Simulation summary

At the HSE06 level, Ti3Rh3Sb2As (No. 44) shows a calculated least direct gap of 1.66 eV.

According to r²SCANh, Li4AuCl5 (P-1) has a calculated least direct gap of 3.74 eV, a calculated band gap with spin-orbit coupling of 3.52 eV, a density of 3.52 g/cm³ and an energy above competing phases of 31 meV/atom.

At the r2SCAN level, Na2ZnO2 (No. 72) shows a calculated least direct gap of 2.01 eV.

According to HSE06, Be3Ga2B2S9 (P1) has a calculated least direct gap of 3.81 eV.

According to r²SCAN+U+rVV10, K2CrCl4 (No. 14) has a calculated least direct gap of 2.20 eV.

According to r²SCANh, SrNbO2N (No. 24) has a calculated least direct gap of 1.43 eV, a density of 5.77 g/cm³ and an energy above competing phases of 19 meV/atom. Experiment gives SrNbO2N (perovskite, I4/mcm) a band gap of 1.8 eV (powder, UV-vis diffuse reflectance spectroscopy).

At the HSE06 level, BaHfF6 (No. 148) shows a calculated least direct gap of 9.76 eV.

According to HSE06, Be2(CO3)F2 (No. 35) has a calculated least direct gap of 8.51 eV.

At the HSE06 level, Zn3(SO4)2(TeO3) (No. 1) shows a calculated least direct gap of 5.81 eV.

According to r²SCANh, ordered In0.5Al0.5P (No. 8) has a calculated least direct gap of 2.64 eV, a density of 3.71 g/cm³ and an energy above competing phases of 7 meV/atom. In experiments on In0.5Al0.5P (alloy, F-43m), the smallest direct gap is 2.61 eV (film, 6e+17 carriers per cm³, p-type cladding layer in laser structure, photoreflectance).

According to HSE06, La2MnCrO6 (P-1) has a calculated least direct gap of 2.77 eV.

According to r²SCANh, La2ZnHfO6 (No. 14) has a calculated least direct gap of 5.52 eV, a calculated band gap with spin-orbit coupling of 5.51 eV, a density of 7.76 g/cm³ and an energy above competing phases of 27 meV/atom.

According to HSE06, CeHfO4 (No. 115) has a calculated least direct gap of 3.77 eV.

At the HSEsol level, KAu3S2 (No. 164) shows a calculated least direct gap of 2.70 eV and a density of 7.15 g/cm³.

According to HSE06, Rb3Bi2Cl9 (P321) has a calculated least direct gap of 3.95 eV.

According to PBEsol, half-Heusler LiMgAs has a calculated least direct gap of 1.66 eV.